Calculated properties

Within DFT-PBEsol, K$_{3}$Rb$_{2}$Cl$_{5}$ in C2/m, #12 (+1.2% (010) biaxial strain) is found to have a lattice parameter a of 16.28 Å, a b lattice parameter of 5.294 Å, a unit-cell edge length c of 6.665 Å, a theoretical density of 2.796 g/cm³, a mean nearest-neighbour distance of 3.249 Å and a minimum first-shell distance around Rb of 3.305 Å.

V4GaS8 in F-43m was studied in DFT-PBE, where its magnetic moment equals 0.38 Bohr magnetons per atom. Measurements on it find a saturation moment per atom of 0.062 μB.

Within DFT-HSE06, HgZnSe2 in R3m is found to have a computed minimum direct band gap of 0.775 eV.

tetragonal PbCsI$_{3}$ (cell parameters taken from CsSnI$_{3}$) was studied in DFT-r2SCAN, where its m$_{e}$* equals 0.19 mₑ.

Within DFT-r2SCAN, Ni in Fm-3m is found to have a bulk elastic modulus of 218 GPa. Experimentally, it has a bulk modulus of 190 GPa (fcc).

Within DFT-HSE06, La2Ti2O7 in Cmc21 (+1.2% shear strain between [010] and [100]) is found to have a computed minimum direct band gap of 4.591 eV. Experimentally, unstrained La2Ti2O7 (layered perovskite, P21) has a band gap of 4.05 eV (powder, UV-Vis diffuse reflectance).

Within revTPSS, Co$_{3}$Ti$_{3}$GeSi$_{2}$ in P-62m, #189 (+1.6% (0001) biaxial strain) is found to have an electronic density of states near the Fermi level (within about 0.2 eV) of 0.847 states/eV per atom.

Within PET-OMat-S (machine-learned potential), Al$_{5}$Ga$_{5}$C$_{6}$N$_{2}$ in P3m1, #156 is found to have a wavenumber of the lowest-lying optical phonon at the Brillouin zone centre (negative if imaginary) of 58.99 cm-1.

A sheet of Zr2SnPtS8 was studied in DFT-HSE06, where its computed band-gap energy equals 1.74 eV.

Within DFT-PBE, PdCuAuSn in Pmm2 (-1.2% biaxial strain in the (100) plane) is found to have an electronic density of states near the Fermi level (within about 0.2 eV) of 0.362 states/eV per atom, a strain energy of 2.252 meV/atom and a mean in-plane normal stress in the tension-positive convention of -1.886 GPa.

β-quartz GeO$_{2}$ was studied in DFT-r2SCAN, where its mean atomic volume equals 16.4 Å³/atom. In the lab, GeO2 (P42/mnm) shows a volume of 9.23 Å³/atom (diffraction).

Within revPBE, InAu$_{3}$Pd in P3m1, #156 is found to have a computed band-gap energy of 0.00 eV.

Within DFT (LDA), Sn$_{2}$VS$_{6}$ in P-3m1, #164 is found to have an electronic density of states near the Fermi level (within about 0.2 eV) of 0.296 states/eV per atom, a spin polarization P close to the Fermi level of 81.63 % and a largest on-site spin moment of 1.064 μB.

Within PBE+D3(BJ), GaBP$_{2}$ in P3m1, #156 (+0.8% (0001) biaxial strain) is found to have a mean atomic volume of 16.0 Å³/atom.

Within DFT (LDA), RbCsClI in R3m, #160 is found to have a mean atomic volume of 41.1 Å³/atom.

Within GLLB-SC, MgGeAs2 in Pna21 is found to have a computed minimum direct band gap of 1.697 eV.

NiMgRb$_{2}$F$_{6}$ in R-3m, #166 was studied in PBE+U, where its formation energy equals -3.08 eV atom⁻¹.

Cu$_{3}$SbS$_{4}$ in I-43m, #217 (cell parameters taken from Na$_{3}$SbS$_{4}$) was studied in DFT-r2SCAN (remark: doubtful: the gap is so narrow that the bands may be inverted), where its direction-averaged hole mass m$_{h}$ (harmonic mean) equals 4.699 mₑ.

ordered CdS0.25Se0.25Te0.5 in P3m1 (+2% uniaxial strain along [0001]) was studied in Stillinger-Weber (force field), where its strain energy equals 2.766 meV/atom and its stress along the uniaxial loading direction (positive for tension) equals 1.480 GPa.

Within Stillinger-Weber (force field), Cd$_{2}$SeTe in P3m1, #156 is found to have a mean atomic volume of 30.7 Å³/atom.

monteponite (CdO) was studied in PW91, where its bulk elastic modulus equals 133 GPa. Measurements on it find a bulk modulus of 148 GPa (monteponite, isothermal).

Within DFT-PBEsol, HfCo3C2 in P6/mmm (on the lattice of HfCo3B2) is found to have a magnetic moment of 0.00 Bohr magnetons per atom.

Within DFT-HSE06, a free-standing 2D crystal of TiPO$_{3}$ is found to have a computed band-gap energy of 0.00 eV.

Within DFT-PBE, NbZr$_{7}$C$_{4}$ in R3m, #160 is found to have a formation energy of -0.69 eV atom⁻¹.

Within DFT-PBEsol, C15 Ir$_{2}$Y in Fd-3m, #227 ((001) biaxial strain, ε$_{∥}$ = +1%, ε$_{⊥}$ = 0) is found to have an electronic density of states near the Fermi level (within about 0.2 eV) of 0.609 states/eV per atom, a strain energy of 4.939 meV/atom and a mean in-plane normal stress in the tension-positive convention of 4.574 GPa.

antifluorite Li2S in Fm-3m (+3.6% biaxial strain in the (110) plane, other dimensions held) was studied in DFT-r2SCAN, where its computed band-gap energy equals 3.80 eV.

Co$_{2}$Mo$_{2}$TiSi$_{3}$ in Cmcm, #63 (at p = 6 GPa) was studied in DFT-PBEsol, where its computed band-gap energy equals 0.00 eV.

RuSe$_{2}$ in Pnnm, #58 was studied in DFT-PBEsol, where its formation energy equals -0.46 eV atom⁻¹. In the lab, RuSe2 (Pa-3) shows a formation enthalpy of -38.6 kcal/mol (298 K).

Within PET-OMat-S (machine-learned potential), CdZnO2 in R3m (+2% biaxial strain in the (0001) plane, other dimensions held) is found to have a wavenumber of the lowest-lying optical phonon at the Brillouin zone centre (negative if imaginary) of 71.18 cm-1.

Within non-SCC DFTB (tight binding), SiO$_{2}$ in Pna2$_{1}$, #33 (+3% uniaxial deformation along [001]) is found to have a strain energy of 2.754 meV/atom and a stress along the uniaxial loading direction (positive for tension) of 2.180 GPa.

Ge$_{2}$As$_{2}$Te$_{5}$ in P-3m1, #164 (-0.8% (0001) biaxial strain) was studied in rev-vdW-DF2, where its lattice strain Δd/d$_{0}$ of the (0001) planes equals 0.807 %.

NbLaO$_{4}$ in P-4m2, #115 (cell parameters taken from LuNbO$_{4}$) was studied in DFT-PBEsol, where its direction-averaged hole mass m$_{h}$ (harmonic mean) equals 1.076 mₑ.